ditantalum boride (Pbcn) by PET-OMat-S (machine-learned potential) -> Voigt–Reuss–Hill shear modulus 57.47 GPa, E_VRH 157.8 GPa
CdHgZnTe3 (Cm) by PBE -> Voigt–Reuss–Hill shear modulus 15.62 GPa, E_VRH 41.05 GPa, Poisson's ratio (Voigt–Reuss–Hill average) 0.314, longitudinal acoustic velocity (polycrystalline average) 3.055 km s⁻¹, shear sound speed (polycrystalline) 1.589 km s⁻¹, θ_D from the mean sound velocity 163.3 K
ferroelectric LiTaO3 (R3c) by PBE -> Voigt–Reuss–Hill shear modulus 85.57 GPa, E_VRH 208.5 GPa, C11 223.8 GPa, C12 49.31 GPa, C13 77.64 GPa, C33 261.1 GPa; vs experiment: shear modulus 92.02 GPa (trigonal, 298 K, Hill average of measured adiabatic single-crystal elastic constants), Young's modulus 200 GPa (approximate value), C11 233 GPa (single crystal, 298 K, constant field), C12 46.5 GPa (at constant electric field, at about 296 K, from ultrasonic velocities, on a single crystal), C13 81.1 GPa (single crystal, 298 K, constant electric field), C33 276 GPa (298 K)
Mo3CP2 (R32) by PET-MAD-S 1.6 (machine-learned potential) -> Voigt–Reuss–Hill shear modulus 157.6 GPa, E_VRH 388.3 GPa, C11 399.7 GPa, C12 106.6 GPa, C13 173.9 GPa, C33 498.5 GPa
CsRb3Au4 (P4/mmm) by LDA -> Voigt–Reuss–Hill shear modulus 8.93 GPa, E_VRH 23.62 GPa, C11 39.00 GPa, C12 7.92 GPa, C13 19.77 GPa
HfMoC (P3m1) by MACE-MPA-0 (machine-learned potential) -> Voigt–Reuss–Hill shear modulus 54.76 GPa, E_VRH 151.3 GPa, C11 362.0 GPa, C12 136.1 GPa, C13 136.7 GPa, C33 375.7 GPa
SnGeO4 (P21/c) by r2SCAN -> Voigt–Reuss–Hill shear modulus 131.2 GPa, E_VRH 335.2 GPa, Poisson's ratio (Voigt–Reuss–Hill average) 0.278, longitudinal acoustic velocity (polycrystalline average) 7.688 km s⁻¹, shear sound speed (polycrystalline) 4.264 km s⁻¹, θ_D from the mean sound velocity 660.9 K
CaMgZn2Sn2Se8 (C2) by PET-MAD-S 1.6 (machine-learned potential) -> Voigt–Reuss–Hill shear modulus 11.93 GPa, E_VRH 31.34 GPa, highest Gamma-point phonon wavenumber of the calculated cell 281.3 1/cm, Poisson's ratio (Voigt–Reuss–Hill average) 0.313, longitudinal acoustic velocity (polycrystalline average) 3.160 km s⁻¹, shear sound speed (polycrystalline) 1.647 km s⁻¹
Na6B2Se5S (P1) by PET-OMat-S (machine-learned potential) -> Voigt–Reuss–Hill shear modulus 10.15 GPa, E_VRH 24.87 GPa, highest Gamma-point phonon wavenumber of the calculated cell 779.1 1/cm, alloy formation enthalpy from the C2/c parent compounds Na3BS3 and Na3BSe3 0.248 meV atom⁻¹, Poisson's ratio (Voigt–Reuss–Hill average) 0.225, longitudinal acoustic velocity (polycrystalline average) 3.145 km s⁻¹
GaAlPSb (P3m1) by PET-OMAD-S (machine-learned potential) -> Voigt–Reuss–Hill shear modulus 29.25 GPa, E_VRH 75.48 GPa, C11 97.09 GPa, C12 43.76 GPa, C13 32.43 GPa, C33 130.2 GPa
Mg2TiGeO6 (R3) by SevenNet-0 (machine-learned potential) -> Voigt–Reuss–Hill shear modulus 75.43 GPa, E_VRH 195.6 GPa, highest Gamma-point phonon wavenumber of the calculated cell 688.2 1/cm, alloy formation enthalpy from the R-3 parent compounds MgTiO3 and MgGeO3 24.27 meV atom⁻¹, Poisson's ratio (Voigt–Reuss–Hill average) 0.296, longitudinal acoustic velocity (polycrystalline average) 7.822 km s⁻¹
Ba2ZrPbO6 (Fm-3m) by PBE -> Voigt–Reuss–Hill shear modulus 77.21 GPa, E_VRH 193.0 GPa, C11 245.8 GPa, C12 70.17 GPa, C44 70.86 GPa
Cd2SnO4 (Pbam) by MACE-MPA-0 (machine-learned potential) -> Voigt–Reuss–Hill shear modulus 43.95 GPa, E_VRH 119.0 GPa
Te5Se (C2) by rVV10 -> Voigt–Reuss–Hill shear modulus 15.41 GPa, E_VRH 38.97 GPa, mixing energy relative to Te and Se in the P3121 structure -2.084 meV atom⁻¹, Poisson's ratio (Voigt–Reuss–Hill average) 0.264, longitudinal acoustic velocity (polycrystalline average) 2.873 km s⁻¹, shear sound speed (polycrystalline) 1.626 km s⁻¹
Sn3SiS8 (C2/m) by MACE-MPA-0+D3(BJ) (machine-learned potential) -> Voigt–Reuss–Hill shear modulus 24.56 GPa, E_VRH 62.03 GPa, Poisson's ratio (Voigt–Reuss–Hill average) 0.263
ReCoSi2 (P21) by MACE-MPA-0 (machine-learned potential) -> Voigt–Reuss–Hill shear modulus 120.1 GPa, E_VRH 307.7 GPa